Computed values

Formula	Space group	Theory	Result	experimental value
orthorhombic Be₄CoTi	Cmmm	r2SCAN	energy of formation -0.2 eV per atom	-
tetragonal FeCsBr₄	I4₁/a	r2SCAN+rVV10	net moment 0.0 μB per atom	-
monoclinic CuCa	P2₁/m	r2SCAN	density 3.65 g/cm³; energy above competing phases -10 meV/atom; cohesive energy 3.10 eV/atom; states at Fermi level 0.48 per eV per atom	density 3.53 g/cm³ (β, X-ray diffraction)
cubic BeHgRb₂F₆	Fm3̄m	r2SCAN	net moment 0.0 μB per atom	-
rhombohedral CuYTe₂	R3̄m	r2SCAN	density 6.33 g/cm³; cohesive energy 4.02 eV/atom	-
monoclinic Ti₂Ge₃O₁₀	Cm	PBEsol	density 5.34 g/cm³	-
orthorhombic RhLuSe₃	Pnma	HSE06	theoretical band gap 0.9 eV	-
triclinic LiCrO₅S	P1̄	r2SCAN+U	energy of formation -1.9 eV per atom	-
orthorhombic SnFeCsS₃	Fmm2	r2SCAN	net moment 0.0 μB per atom	-
trigonal TiZrCl	P3̄m1	vdW-DF-cx	density 4.78 g/cm³; states at Fermi level 1.02 per eV per atom	-
kagome-staircase nickel orthovanadate	-	r2SCAN+U	theoretical least direct gap 2.93 eV	band gap 2.35 eV (Kagome staircase, commensurate antiferromagnetic state, single crystal, 1.6 K, optical absorption)
monoclinic WMg₂N₃	C2/c	r2SCAN	theoretical band gap 0.0 eV	-
cubic zinc cyanide	P4̄3m	r2SCANh	volume 20 Å³ per atom	-
LiEuSb	P-6m2	r2SCAN+rVV10	shear modulus 28.4 GPa; Young's modulus 68 GPa	-
cubic cesium hexafluoroscandate	Fm3̄m	PBE	net moment 0.0 μB per atom	-
Na3ZnO(PO4)	Pna21	r2SCAN, of the electrons alone, at long wavelengths	refractive index 1.581; birefringence 0.027	-